Within optB88-vdW, Sn2Pb2SSe3 (space group Pm) (at 2 GPa) is found to have a cell volume per atom of 28.1 Å3/atom. LiZn (space group P42/mmc) was studied in PBE+D3(BJ) (remark: doubtful: it includes the strain energy of another functional's geometry), where its E_form equals -0.20 eV per atom. A sheet of GeBi2Te4 was studied in DFT-PBE, where its lowest zone-center optical phonon frequency (negative if imaginary) equals 25.66 1/cm. Within r2SCAN+D3(BJ), BiSbSe2Te (space group R3m) is found to have a calculated lowest direct bandgap of 0.786 eV. Experimentally, BiSbSe2Te (alloy, R-3m) has a band gap of 0.16 eV (300 K, onset of infrared transmittance). Within DFT-HSE06, ZrSSe (space group P3m1) is found to have a calculated energy band gap of 1.11 eV. When ZrSSe (P-3m1) is measured, the band gap is 1.46 eV (single crystal, n-type, approximate). BaSrTi2O6 (space group Fm-3m) was studied in WC, where its calculated energy band gap equals 1.72 eV. Measurements on Ba0.5Sr0.5TiO3 (alloy, Pm-3m) find an optical gap of 3.96 eV (film). ScAlB2N4 (space group P3m1) (lattice parameters set to GaAlB2N4 values) was studied in DFT-PBEsol, where its lowest zone-center optical phonon frequency (negative if imaginary) equals -82.33 1/cm, its average high-frequency dielectric constant equals 6.506 and its directionally averaged long-wavelength refractive index equals 2.551. Pt3In5Al (space group P3m1) (ε_[0001] = -1.5%, uniaxial) was studied in DFT-PBEsol, where its cell volume per atom equals 20.8 Å3/atom. Ba2ZrPbO6 (space group P4/mmm) (-3% biaxial strain in the (001) plane) was studied in DFT-PBE, where its cell volume per atom equals 15.1 Å3/atom. Within PBE0@PBE, Li4Cd2SnGeS8 (space group Pm) (at 0.5 GPa) is found to have a calculated lowest direct bandgap of 3.915 eV. TiWS2Se2 (space group P3m1) was studied in r2SCAN+rVV10, where its DOS within ~0.4 eV of EF equals 0.164 states/eV per atom. Within MEAM (force field), MnFe6Co (space group P4/mmm) (ε_biax = -0.5% in the (001) plane) is found to have a strain energy per atom of 0.347 meV per atom and an average in-plane normal stress (+ tensile, − compressive) of -0.939 GPa. Within SevenNet-l3i5 (machine-learned potential), CdZn2S3 (space group P3m1) (on the lattice of CdZn2Se3) is found to have an elastic stiffness coefficient c44 of 19.60 GPa. Within PET-OMAD-S (machine-learned potential), SnZrO3 (space group Pm-3m) is found to have a longitudinal wave speed cL in a polycrystal of 6.533 km/s, a vt (polycrystal) of 3.445 km/s and a Debye temperature from elastic constants of 475.3 K. Within r2SCAN+rVV10, Hf3Zr3C4 (space group P3m1) (lattice parameters set to Hf3Ti3C4 values) is found to have a DOS within ~0.2 eV of EF of 0.198 states/eV per atom. Within MACE-MPA-0 (machine-learned potential), TiHf2NbSi8 (space group Pmm2) (remark: without LO-TO splitting) is found to have a highest Γ-point phonon frequency of 440 1/cm. Within GFN1-xTB (tight binding), ZrSi3C2Ge2 (space group P3m1) (at 6 gigapascals) is found to have a calculated energy band gap of 0.00 eV. Within SevenNet-0 (machine-learned potential), θ-Al2Cu (space group I4/mcm) is found to have a cell volume per atom of 14.8 Å3/atom. Experiment gives it a volume of 14.96 Å³/atom (diffraction). YFe5 (space group P6/mmm) (ε_biax = -3% in the (0001) plane) was studied in DFT-PBEsol, where its unit-cell parameter a equals 4.750 Å, its lattice parameter c equals 3.955 Å, its theoretical density equals 7.911 g cm⁻³, its ⟨dNN⟩ equals 2.447 Å, its minimum first-shell coordination distance d_min of Fe equals 2.375 Å and its distance from iron to the furthest atom in its first coordination sphere equals 2.406 Å. Experiment gives unstrained YFe5 (P6/mmm) a = 4.87, c = 4.06 Å (diffraction). Within SevenNet-0 (machine-learned potential), MoGe2 (space group Pnma) (+3% biaxial strain in the (001) plane) is found to have a strain energy per atom of 21.46 meV per atom and an average in-plane normal stress (+ tensile, − compressive) of 6.543 GPa. Within DFT-PBE, Nb3Mn8Al (space group P3m1) (ε_biax = -1% in the (0001) plane) is found to have a unit-cell parameter a of 4.717 Å, a lattice parameter c of 7.931 Å, a theoretical density of 8.097 g cm⁻³, a ⟨dNN⟩ of 2.460 Å, a minimum first-shell coordination distance d_min of Al of 2.765 Å and a distance from aluminum to the furthest atom in its first coordination sphere of 2.882 Å. Within DFT-PBE, K4PtNiH4 (space group P4/mmm) is found to have a Voigt–Reuss–Hill shear modulus of 9.78 GPa, a VRH Young's modulus of 24.74 GPa, an elastic stiffness coefficient c11 of 30.64 GPa, an elastic stiffness coefficient c12 of 13.61 GPa, an elastic stiffness coefficient c13 of 7.72 GPa and an elastic stiffness coefficient c33 of 38.67 GPa. BaPbTiSnO6 (space group P42/mmc) (-2.4% uniaxial strain along [001]) was studied in DFT-PBE, where its unit-cell parameter a equals 5.799 Å, its lattice parameter c equals 7.953 Å, its theoretical density equals 7.539 g cm⁻³, its ⟨dNN⟩ equals 2.156 Å, its minimum first-shell coordination distance d_min of Ti equals 1.934 Å and its distance from titanium to the furthest atom in its first coordination sphere equals 2.001 Å. HfTi3O8 (space group Cmmm) (ε_[100] = +1%, uniaxial) was studied in GFN1-xTB (tight binding) (remark: doubtful), where its effective mass of electrons equals 3.91 m0. SnGe2Si3N8 (space group C2) (ε_biax = -2.4% in the (001) plane) was studied in DFT (LDA), where its calculated lowest direct bandgap equals 2.482 eV. manganese(II) sulfide (space group Cmc21) was studied in WC, where its total magnetic moment per atom equals 0.00 μB per atom. Within DFT-PBE, a sheet of Ta2SiTe2 is found to have a DOS within ~0.2 eV of EF of 0.289 states/eV per atom and an average in-plane Young's modulus Y2D of 121.1 N/m. Within PBE+D3, α-sodium hydroxide is found to have a cell volume per atom of 10.4 Å3/atom. In experiments on NaOH (P21/m), the volume is 10.98 Å³/atom (diffraction). Within DFT-HSE06, a 2D form of AsSbSe2Te (remark: doubtful) is found to have a valence band maximum below the vacuum level of 5.54 eV. InCuO (space group C2/c) was studied in DFT (LDA) (remark: doubtful: it includes the strain energy of another functional's geometry), where its E_form equals -0.54 eV per atom. Within PET-OMAD-S (machine-learned potential), IrAl5Cu (space group P-6m2) (+4.5% biaxial strain in the (0001) plane) is found to have a strain energy per atom of 21.70 meV per atom and an average in-plane normal stress (+ tensile, − compressive) of 4.838 GPa. Within DFT (LDA), dhcp aluminum is found to have a cell volume per atom of 15.9 Å3/atom. When Al (Fm-3m) is measured, the volume is 16.41 Å³/atom (diffraction).